{"formula": "Sr2NiTeO6", "sg": "#225", "lab value": "Sr2NiTeO6 (C2/m): volume 12.33 Å³/atom (diffraction)", "xc": "r²SCAN", "volume [Å³/atom]": 12.3}
{"formula": "AlPS", "sg": "P213", "xc": "GGA-PBE", "volume [Å³/atom]": 17.3}
{"formula": "tricobalt tellurate (Co3TeO6)", "sg": "#15", "lab value": "volume 11.28 Å³/atom (292 K, diffraction)", "xc": "r2SCAN+U", "volume [Å³/atom]": 11.3}
{"formula": "sodium silver aluminum telluride (NaAgAl2Te4)", "sg": "#82", "xc": "r2SCAN+rVV10", "volume [Å³/atom]": 31.9}
{"formula": "thallium magnesium scandium sulfide (Tl2MgSc4S8)", "sg": "#10", "xc": "r2SCAN+rVV10", "volume [Å³/atom]": 21.6}
{"formula": "Th(PO2F2)(PO4)", "sg": "#14", "xc": "r2SCAN+rVV10", "volume [Å³/atom]": 13.9}
{"formula": "potassium silver iodide (KAg4I5)", "sg": "#156", "xc": "HSEsol", "volume [Å³/atom]": 36.0}
{"formula": "barium ytterbium fluoride (BaYb2F8)", "sg": "#12", "xc": "GGA-PBE", "volume [Å³/atom]": 14.2}
{"formula": "copper magnesium chromium selenide (CuMg2CrSe4)", "sg": "#65", "xc": "r2SCAN+rVV10", "volume [Å³/atom]": 18.8}
{"formula": "intermetallic ZrNi3", "sg": "#166", "lab value": "ZrNi3 (P63/mmc): volume 13.13 Å³/atom (diffraction)", "xc": "GGA-PBE", "volume [Å³/atom]": 13.2}
{"formula": "cesium cobalt gold fluoride (Cs2CoAuF6)", "sg": "#139", "xc": "r2SCAN+U", "volume [Å³/atom]": 17.4}
{"formula": "strontium aluminum tin hydride (SrAlSnH)", "sg": "#156", "xc": "r²SCAN", "volume [Å³/atom]": 22.4}
{"formula": "LiCuSbO4", "sg": "#15", "xc": "r2SCAN+D4", "volume [Å³/atom]": 11.3}
{"formula": "intermetallic LiNi2Al", "sg": "#225", "xc": "GGA-PBE", "volume [Å³/atom]": 11.5}
{"formula": "TlOBr", "sg": "#129", "xc": "r2SCAN+rVV10", "volume [Å³/atom]": 20.3}
{"formula": "Ti3W2O11Cl2", "sg": "#4", "xc": "r2SCAN+rVV10", "volume [Å³/atom]": 14.3}
{"formula": "sodium pyrosilicate (Na6Si2O7)", "sg": "#1", "xc": "r²SCAN", "volume [Å³/atom]": 12.7}
{"formula": "HgSc2O4", "sg": "Fd-3m", "xc": "GGA-PBE", "volume [Å³/atom]": 13.7}
{"formula": "calcium tin fluoride (CaSn2F6)", "sg": "#72", "lab value": "CaSn2F6 (P-1): volume 16.73 Å³/atom (diffraction)", "xc": "GGA-PBE", "volume [Å³/atom]": 18.7}
{"formula": "Rb2PdVBr6", "sg": "P4/mmm", "xc": "r²SCAN", "volume [Å³/atom]": 29.3}
{"formula": "CsHIF7", "sg": "#2", "lab value": "volume 16.32 Å³/atom (120 K, diffraction)", "xc": "GGA-PBE", "volume [Å³/atom]": 18.6}
{"formula": "lithium copper iron oxide (Li5CuFe2O8)", "sg": "#3", "xc": "r2SCAN+U", "volume [Å³/atom]": 8.5}
{"formula": "LiSc2BCl2", "sg": "#164", "xc": "r²SCAN", "volume [Å³/atom]": 17.3}
{"formula": "Rb4OI2", "sg": "#139", "xc": "r2SCAN+rVV10", "volume [Å³/atom]": 38.9}
{"formula": "Zr2RuCu", "sg": "Fm-3m", "xc": "r²SCAN", "volume [Å³/atom]": 17.4}
{"formula": "lithium aluminum molybdenum oxide (Li2AlMoO4)", "sg": "#13", "xc": "HSE", "volume [Å³/atom]": 8.4}
{"formula": "Fe3O2F5", "sg": "#20", "xc": "r2SCAN+U", "volume [Å³/atom]": 11.2}
{"formula": "KCoS2", "sg": "C2/c", "xc": "r²SCAN", "volume [Å³/atom]": 24.1}
{"formula": "Y4Zr3O12", "sg": "P-1", "xc": "HSE", "volume [Å³/atom]": 13.2}
{"formula": "U2Cu2As3O", "sg": "#129", "xc": "r2SCAN+rVV10", "volume [Å³/atom]": 17.2}
{"formula": "potassium copper scandium selenide (KCuSc2Se4)", "sg": "#160", "xc": "r²SCAN", "volume [Å³/atom]": 23.4}
{"formula": "manganese vanadium oxide (MnV2O7)", "sg": "#166", "xc": "r2SCAN+U", "volume [Å³/atom]": 17.0}